DFT results

## grattarolaite (Fe3PO7), +2.4% biaxial strain in the (0001) plane
DFT-PBE results
remark: not the ground state
atomic volume: 12.6 Å3/atom
observed: unstrained Fe3PO7 (R3m): volume 11.54 Å³/atom (diffraction)

## HfO2 (space group P4_2/nmc, No. 137), +1% uniaxial strain along [001]
DFT-PBEsol results
remark: without LO-TO splitting
maximum zone-center phonon frequency (no LO-TO splitting): 667 cm-1
observed: unstrained HfO2 (P21/c): highest zone-centre phonon 773 cm⁻¹ (Raman scattering)

## AlF3 (space group Pm-3m), started as R32
DFT-PBE results
theoretical band gap: 7.41 eV
observed: AlF3 (R-3c): band gap 11.0 eV (approximate value)

## Sn2Co3 (space group R-3m, No. 166), +1.5% biaxial strain in the (0001) plane
SevenNet-0 (machine-learned potential) results
atomic volume: 15.7 Å3/atom

## Nb2CAs MAX phase, +1.2% biaxial strain in the (0001) plane
DFT-PBEsol results
DOS within ~0.2 eV of EF: 0.337 states/eV per atom
strain energy: 3.739 meV atom⁻¹
⟨σ∥⟩ (tension positive): 3.836 GPa

## ordered Al0.5Ga0.5P (space group P-4m2, No. 115)
WC results
atomic volume: 20.5 Å3/atom

## ordered In0.75Al0.25S (space group I-42m, No. 121)
PET-OMat-S (machine-learned potential) results
formation energy from the elements: -0.63 eV atom⁻¹

## ordered ScIn0.5Ga0.5O3 (space group Cm, No. 8), +0.75% uniaxial strain along [010]
DFT-r2SCAN results
theoretical minimum direct energy gap: 3.669 eV

## LaGaIn2O6 (space group R3)
MACE-MPA-0+D3(BJ) (machine-learned potential) results
atomic volume: 12.8 Å3/atom

## Mn3NiLi2O8 (space group R-3m, No. 166)
DFT (LDA) results
remark: not the ground state
net spin moment: 0.67 μB/atom
observed: LiNi0.5Mn1.5O4 (alloy, spinel): saturation moment per atom 0.469 μB (4.2 K)

## ordered W0.25Mo0.75Se2 (space group P-6m2, No. 187), +0.5% uniaxial strain along [1-100]
PBE+D3(BJ) results
atomic volume: 19.8 Å3/atom

## TiZrHfN3 (space group Imm2, No. 44)
DFT-PBE results
d_max from Zr to its first coordination shell: 2.303 Å

## TiSiC2 (space group P63mc)
DFT-r2SCAN results
electron band mass: 0.42 mₑ

## TiVN2 (space group P-6m2), at 4 GPa
DFT (LDA) results
DOS within ~0.2 eV of EF: 0.493 states/eV per atom
Fermi velocity averaged over the Fermi surface: 3.076 10⁵ m/s

## AlInMgO4 (space group Imma, No. 74), -2.25% biaxial strain in the (001) plane
r2SCAN+D3(BJ) results
direction-averaged hole mass mh (harmonic mean): 1.535 mₑ

## L12 MgAg3 (space group Pm-3m)
PBE+SOC results
theoretical band gap: 0.00 eV

## CuSnO2 (space group P4mm)
PBE+D3(BJ) results
DOS within ~0.2 eV of EF: 0.440 states/eV per atom
Fermi velocity averaged over the Fermi surface: 3.327 10⁵ m/s

## InGa2PBi2 (space group P3m1, No. 156)
DFT-PBEsol results
ρ_calc: 6.607 g/cc
average nearest-neighbor distance: 2.593 Å
a: 4.331 Å
c: 10.88 Å
average of the 4 shortest interatomic distances from the Bi site: 2.775 Å

## In3Ga4AlAs8 (space group Pm)
DFT-PBE results
average of the 4 shortest interatomic distances from the As site: 2.561 Å

## ordered Hf0.5Zr0.5O2 (space group Pc, No. 7)
GLLB-SC results
electron band mass: 1.78 mₑ

## ordered Mg0.5Zn0.5Se (space group P3m1, No. 156)
DFT-r2SCAN results
lowest zone-centre optic mode frequency (negative when imaginary): 55.86 cm-1

## ordered Mo0.25W0.75 (space group Fm-3m, No. 225), -1% biaxial strain in the (001) plane
optB88-vdW results
remark: doubtful: the k-mesh, or the interpolation on it, may be too coarse
DOS within ~0.2 eV of EF: 0.508 states/eV per atom
Fermi velocity averaged over the Fermi surface: 5.146 10⁵ m/s

## β-Mg3As2 (space group P-3m1, No. 164)
DFT-HSE06 results
theoretical minimum direct energy gap: 1.752 eV
observed: Mg3As2 (cubic, Ia-3): band gap 2.6 eV

## 1T-TaSe2 (space group P-3m1, No. 164)
PBE+D3(BJ) results
a: 3.440 Å
c: 6.148 Å
ρ_calc: 8.931 g/cc
average nearest-neighbor distance: 2.596 Å
shortest Ta–neighbor distance in the first coordination shell: 2.596 Å
d_max from Ta to its first coordination shell: 2.596 Å
observed: a = 3.477, c = 6.263 Å (1T), density 8.569 g/cm³ (1T)

## brizziite (NaSbO3)
DFT-PBEsol results
electron band mass: 0.39 mₑ

## BiF3 (space group Pnma, No. 62)
PET-OMAD-S (machine-learned potential) results
atomic volume: 13.9 Å3/atom
observed: BiF3 (Fm-3m): volume 12.09 Å³/atom (295 K, diffraction)

## PbBi2Se4, sheet, +2% uniaxial strain in its plane, at right angles to a shortest lattice vector
SCAN results
direction-averaged hole mass mh (harmonic mean): 0.788 mₑ
strain energy: 2.234 meV atom⁻¹
2D uniaxial stress σ (positive in tension): 1.642 N/m

## CoRuWTi (space group P4mm, No. 99)
DFT-PBEsol results
remark: doubtful: it includes the strain energy of another functional's geometry
formation energy from the elements: -0.17 eV atom⁻¹

## ordered TlI0.5Br0.5 (space group P4/mmm, No. 123)
DFT-PBEsol results
electron band mass: 0.31 mₑ

## Ni3Pt (space group Pmmm, No. 47), +2.4% uniaxial strain along [010], other dimensions held
DFT-PBE results
net spin moment: 0.56 μB/atom
observed: unstrained Ni0.75Pt0.25 (alloy): saturation moment per atom 0.44 μB

## Ga5NP4 (space group R3m, No. 160)
MACE-MPA-0 (machine-learned potential) results
bulk modulus: 82 GPa

## Ga3Co (space group P4_2/mnm, No. 136)
DFT-PBEsol results
DOS within ~0.4 eV of EF: 0.348 states/eV per atom